First-principles data

InSnO3 [R-3] / r2SCAN meta-GGA / magnetic moment: 0.00 μB per atom
Ge3SiTe5 [P31m] / r2SCAN+rVV10 / magnetic moment: 0.00 μB per atom
InGa3Se6 [Pc] / r2SCAN+rVV10 / magnetic moment: 0.00 μB per atom
TiGeMoO6 [C2/m] / r2SCAN+U / magnetic moment: 0.00 μB per atom
Li12Zn7CrSi4O24 [Pm] / r2SCAN meta-GGA / magnetic moment: 0.00 μB per atom
LiMn2H4 [Fd-3m] / r2SCAN meta-GGA / magnetic moment: 0.76 μB per atom
LaCoInO5 [P21/c] / r2SCAN+U / magnetic moment: 0.00 μB per atom
Mg3MnFe4Mo4O16 [Cm] / r2SCAN+U / magnetic moment: 0.32 μB per atom
NiTiO3 [R3c] / r2SCAN+U / magnetic moment: 0.00 μB per atom [lab value: NiTiO3 (R-3): saturation moment per atom 0.446 μB (in a saturating field, 1.5 K, pulsed-field magnetisation)]
ZrRuP2 [C2/m] / r2SCAN+rVV10 / magnetic moment: 0.00 μB per atom
Ti2RhCu2Ge2Si2 [P212121] / r2SCAN meta-GGA / magnetic moment: 0.00 μB per atom
Cs3MnCl5 [I4/mcm] / r2SCAN+U (remark: the magnetic order is undecided) / magnetic moment: 0.56 μB per atom
Ta2Cr2C3 [R-3m] / r2SCAN meta-GGA / magnetic moment: 0.00 μB per atom
Sr6Ni3O11 [Immm] / r2SCAN meta-GGA / magnetic moment: 0.00 μB per atom
AgH2F3 [C2/c] / r2SCAN meta-GGA / magnetic moment: 0.00 μB per atom
LiBeN [F-43m] / r2SCAN meta-GGA / magnetic moment: 0.00 μB per atom
TiTaCr4 [F-43m] / r2SCAN meta-GGA / magnetic moment: 0.00 μB per atom
CsCoO2 [I-42d] / HSE06 hybrid DFT / magnetic moment: 0.00 μB per atom
CrCoAl2 [P4/mmm] / DFT (PBEsol) / magnetic moment: 0.10 μB per atom
PdTiS2 [Pnma] / r2SCAN+rVV10 / magnetic moment: 0.00 μB per atom
YCu3Sb3 [P4/nmm] / r2SCAN+rVV10 / magnetic moment: 0.00 μB per atom
NdAlBi2 [I4122] / r2SCAN+rVV10 (remark: 4f moments left out) / magnetic moment: 0.00 μB per atom
Ca3Sb2S3 [P4/nmm] / r2SCAN meta-GGA / magnetic moment: 0.00 μB per atom
CaFeCuAs2 [P3m1] / r2SCAN meta-GGA / magnetic moment: 0.00 μB per atom
LaMoO4 [P4/nmm] / r2SCAN+U / magnetic moment: 0.00 μB per atom
MnCrF7 [P-1] / r2SCAN+U+rVV10 / magnetic moment: 0.00 μB per atom
Be4Ge5As6Po [F-43m] / r2SCAN meta-GGA / magnetic moment: 0.00 μB per atom
LaAg5In2 [Pm] / r2SCAN meta-GGA / magnetic moment: 0.00 μB per atom
MnFe3Al8 [P42/mnm] / DFT (PBEsol) (remark: the magnetic order is undecided) / magnetic moment: 0.00 μB per atom
Cu2ZrO4 [R-3m] / r2SCAN meta-GGA / magnetic moment: 0.00 μB per atom
BiCu3SnS4 [P1] / r2SCAN+rVV10 / magnetic moment: 0.00 μB per atom
ScTaO3S [P21/c] / r2SCAN+rVV10 / magnetic moment: 0.00 μB per atom